Simulation summary

DFT-PBE run on HfSe2 (hafnium(IV) selenide) [P63/mmc], 2 GPa finished: DOS within ~0.2 eV of E_F = 0.193 states/eV per atom
DFT-PBEsol run on SnCd3Se2Te2 [C2/m], -1% biaxial strain in the (001) plane finished: DOS within ~0.2 eV of E_F = 0.135 states/eV per atom, energy difference ΔE with respect to the unstrained lattice = 1.826 meV atom⁻¹, average in-plane normal stress (+ tensile, − compressive) = -1.065 GPa
DFT-r2SCAN run on Ga-V-Sn compound GaVSn2 [R3m] finished: DOS within ~0.2 eV of E_F = 0.798 states/eV per atom, average electron speed at the Fermi level = 3.801 10⁵ m/s
DFT (LDA) run on Ni-Pt compound NiPt [R-3m], (0001)-plane biaxial strain: -1% finished: DOS within ~0.2 eV of E_F = 1.623 states/eV per atom, average electron speed at the Fermi level = 3.160 10⁵ m/s, near-E_F spin polarization = -65.81 %, maximum site-projected spin moment = 0.754 μ_B [experimental value: unstrained Ni0.5Pt0.5 (alloy, Fm-3m): ordered moment = 0.28 μB (for Ni, magnetic diffuse neutron scattering)]
DFT-r2SCAN run on Ba2SnPbO6 (barium tin lead oxide) [P4/mmm] (remark: doubtful) finished: DOS within ~0.2 eV of E_F = 0.026 states/eV per atom
DFT-r2SCAN run on ordered Ag3P0.5As0.5 [P-6m2] finished: DOS within ~0.2 eV of E_F = 0.147 states/eV per atom
TPSS run on WP (tungsten monophosphide) [P-6m2], 2.5 GPa finished: DOS within ~0.2 eV of E_F = 0.378 states/eV per atom, average electron speed at the Fermi level = 6.908 10⁵ m/s
DFT-PBEsol run on Pt [Fm-3m], at 16 GPa finished: DOS within ~0.2 eV of E_F = 1.656 states/eV per atom, average electron speed at the Fermi level = 4.636 10⁵ m/s
DFT-PBEsol run on WAs [I41md] finished: DOS within ~0.2 eV of E_F = 0.634 states/eV per atom, average electron speed at the Fermi level = 4.093 10⁵ m/s, G_H = 87.26 GPa, Hill-averaged Young's modulus = 231.5 GPa, elastic stiffness c11 = 335.1 GPa, elastic stiffness c12 = 196.4 GPa
DFT-r2SCAN run on CrB [Cmcm], -2% uniaxial strain along [010] finished: DOS within ~0.2 eV of E_F = 0.600 states/eV per atom, average electron speed at the Fermi level = 3.662 10⁵ m/s, energy difference ΔE with respect to the unstrained lattice = 6.124 meV atom⁻¹, applied uniaxial stress (σ > 0 for tension) = -12.26 GPa
DFT-PBE run on CuMgPCl [Pmm2] finished: DOS within ~0.2 eV of E_F = 0.258 states/eV per atom, average electron speed at the Fermi level = 4.657 10⁵ m/s
DFT-PBEsol run on PdPtNi2Si4 (palladium platinum nickel silicide) [Pm], +3% uniaxial strain parallel to [010] finished: DOS within ~0.2 eV of E_F = 0.243 states/eV per atom, energy difference ΔE with respect to the unstrained lattice = 3.854 meV atom⁻¹, applied uniaxial stress (σ > 0 for tension) = 3.189 GPa
RPBE run on Ni2In-type NiMnGe, +3% uniaxial strain parallel to [1-100] finished: DOS within ~0.2 eV of E_F = 0.721 states/eV per atom, near-E_F spin polarization = -23.63 %, maximum site-projected spin moment = 3.038 μ_B, energy difference ΔE with respect to the unstrained lattice = 5.904 meV atom⁻¹, applied uniaxial stress (σ > 0 for tension) = 4.657 GPa
DFT-PBEsol run on Ru [Im-3m] finished: DOS within ~0.2 eV of E_F = 1.924 states/eV per atom, average electron speed at the Fermi level = 3.733 10⁵ m/s
DFT (LDA) run on ordered IrSi0.25Ge0.75 [Pm], fixed Ni4SiGe3 cell finished: DOS within ~0.2 eV of E_F = 0.481 states/eV per atom
BLYP run on WC-type molybdenum mononitride [P-6m2] finished: DOS within ~0.2 eV of E_F = 0.547 states/eV per atom, average electron speed at the Fermi level = 6.215 10⁵ m/s
PBE+D3(BJ) run on HfZrTiN3 (hafnium zirconium titanium nitride) [P3m1] finished: DOS within ~0.2 eV of E_F = 0.342 states/eV per atom
DFT-PBE run on hexagonal tungsten mononitride [P-6m2] finished: DOS within ~0.2 eV of E_F = 0.521 states/eV per atom, average electron speed at the Fermi level = 6.963 10⁵ m/s
AM05 run on rock-salt hafnium(IV) carbide finished: DOS within ~0.2 eV of E_F = 0.144 states/eV per atom, G_H = 194.8 GPa, Hill-averaged Young's modulus = 466.1 GPa, elastic stiffness c11 = 558.9 GPa, elastic stiffness c12 = 104.6 GPa, elastic stiffness c44 = 175.7 GPa [experimental value: shear modulus = 193 GPa (300 K), Young's modulus = 464 GPa, C11 = 500 GPa, C12 = 114 GPa (B1 NaCl, 298 K), C44 = 180 GPa (B1 NaCl, 298 K)]
DFT-PBE run on La-Sn-Pb compound LaSn2Pb [P4/mmm] finished: DOS within ~0.2 eV of E_F = 0.651 states/eV per atom
WC run on tetrataenite (FeNi) finished: DOS within ~0.2 eV of E_F = 0.643 states/eV per atom, average electron speed at the Fermi level = 4.538 10⁵ m/s, near-E_F spin polarization = -24.99 %, maximum site-projected spin moment = 2.519 μ_B [experimental value: Fe0.5Ni0.5 (alloy, Fm-3m): ordered moment = 2.54 μB (single crystal, for Fe, 300 K, disordered, neutron scattering)]
DFT (LDA) run on Al-Cu compound AlCu [Pm-3m] finished: DOS within ~0.2 eV of E_F = 0.347 states/eV per atom, average electron speed at the Fermi level = 9.203 10⁵ m/s
r2SCAN+D3(BJ) run on AlB3N2P2 [P3m1], -2.4% biaxial strain in the (0001) plane finished: DOS within ~0.2 eV of E_F = 0.160 states/eV per atom, average in-plane normal stress (+ tensile, − compressive) = -16.06 GPa
DFT-PBEsol run on Au-Ag-Sc compound AuAgSc2 [Fm-3m] finished: DOS within ~0.2 eV of E_F = 0.790 states/eV per atom, average electron speed at the Fermi level = 4.099 10⁵ m/s, G_H = 37.65 GPa, Hill-averaged Young's modulus = 100.9 GPa, elastic stiffness c11 = 135.2 GPa, elastic stiffness c12 = 89.89 GPa